DFT results

[AM05] La3SnO2 (I4/mmm): enthalpy of formation = -2.24 eV per atom
[r2SCAN+rVV10] tetragonal AlCuNiMo (P4mm) (remark: doubtful: it includes the strain energy of another functional's geometry): enthalpy of formation = -0.17 eV per atom
[r2SCAN] monoclinic Cu2CaSiTe3S (Pc): enthalpy of formation = -0.62 eV per atom
[PBEsol] Gd2Rh3Al (R-3m): enthalpy of formation = -0.89 eV per atom
[r2SCAN+rVV10] trigonal SnHfZrTe6 (P3m1): enthalpy of formation = -0.72 eV per atom
[WC] rhombohedral CrCsSe2 (R-3m): enthalpy of formation = -0.78 eV per atom
[PBEsol] Mn2AlIn (P4/mmm): enthalpy of formation = 0.12 eV per atom
[LDA] triclinic PdNiPt2S8 (P-1) (remark: doubtful: it includes the strain energy of another functional's geometry): enthalpy of formation = -0.47 eV per atom
[OFR2] tetragonal NiCo4Fe4Mn (P4mm) (remark: doubtful: it includes the strain energy of another functional's geometry): enthalpy of formation = 0.05 eV per atom
[LDA] KLiNb2S6 (R3): enthalpy of formation = -1.31 eV per atom
[vdW-DF-C09] tetragonal PbSr2O4 (I4/mmm): enthalpy of formation = -2.21 eV per atom [observed: PbSr2O4 (Pbam): formation enthalpy = -1565 kJ/mol (powder, 298.15 K, isoperibol solution calorimetry in 6M HCl)]
[r2SCAN] triclinic RuZr6Se (P-1): enthalpy of formation = -0.36 eV per atom